WTiGe (P6̄2m) was studied in DFT-r2SCAN, where its cell volume per atom equals 16 Å3/atom.
Zn₄MgS₅ (I4̄) was studied in PET-MAD-S 1.6 (machine-learned potential), where its cell volume per atom equals 20 Å3/atom.
Within MACE-MPA-0 (machine-learned potential), Pb4S3Se (R-3m) (at 3 GPa) is found to have a cell volume per atom of 27 Å3/atom.
pyrite-type PtSb₂ (Pa3̄) was studied in DFT-PBEsol, where its ρ equals 10.80 g/cm³, its avg. NN distance rNN equals 2.677 angstrom, its unit-cell parameter a equals 6.461 angstrom and its mean Sb-site bond distance (CN = 4) equals 2.711 angstrom. Experimentally, it has a density of 10.964 g/cm³ (300 K) and a = 6.44 Å.
Within HSEsol, 2H-CuInO2 (P63/mmc) (-2% biaxial strain in the (0001) plane) is found to have a theoretical smallest valence-to-conduction band gap at the same k-point of 2.644 eV.
ZrGeSi4N8 (Pm) (+1% uniaxial strain along [001]) was studied in GFN1-xTB (tight binding), where its theoretical band gap Eg equals 1.8 eV.
PbGe3 (P3m1) was studied in DFT (LDA), where its ρ equals 6.732 g/cm³, its avg. NN distance rNN equals 2.529 angstrom, its unit-cell parameter a equals 4.174 angstrom, its unit cell dimension c equals 13.90 angstrom and its mean Pb-site bond distance (CN = 4) equals 2.649 angstrom.
B2 AlSc was studied in revPBE, where its mean density of states in a window of roughly ±0.2 eV centred on EF equals 0.399 states/eV per atom and its average band velocity magnitude at EF equals 4.539 10⁵ m/s.